DFT results

HfV3N4 (space group Cmmm) | DFT-PBE (remark: doubtful) | volume 9.6 Å^3/atom
Pb2SnTiO6 (space group P4mm), -3% uniaxial strain along [100] | DFT-PBEsol | volume 13.1 Å^3/atom
HfOs (space group Pm-3m), under biaxial strain of +2% in the (111) plane | rev-vdW-DF2 | volume 17.3 Å^3/atom; vs lab value: unstrained HfOs (Pm-3m): volume 16.99 Å³/atom (diffraction)
Sr3Zr2TiO9 (space group Cmmm) | rigid-ion Morse (force field) | volume 13.6 Å^3/atom
CaCNBi (space group R3m) | DFT-PBEsol | volume 23.1 Å^3/atom
HgZn7SeTe7 (space group Pm), uniaxial strain ε = -2% along [001] | DFT (r2SCAN) | volume 28.3 Å^3/atom
InBN2 (space group R3m), at 10 GPa | optB88-vdW | volume 10.1 Å^3/atom
V6SnSb (space group Pm-3), under biaxial strain of +2% in the (110) plane | DFT-PBE | volume 15.4 Å^3/atom
Co2RhAl3 (space group P4/mmm) | PET-OMat-S (machine-learned potential) | volume 12.3 Å^3/atom
fcc platinum, at 12 GPa | PET-OMat-S (machine-learned potential) | volume 14.9 Å^3/atom; vs lab value: Pt (Fm-3m) at ambient pressure: volume 15.09 Å³/atom (diffraction)
ordered Sc0.5Ga0.5N (space group P4/mmm), uniaxial strain ε = -0.8% along [110] | PET-MAD-S 1.6+D3(BJ) (machine-learned potential) | volume 10.3 Å^3/atom
CeVO4 (space group I41/amd) | DFT (r2SCAN) | volume 14.4 Å^3/atom; vs lab value: volume 14.62 Å³/atom (diffraction)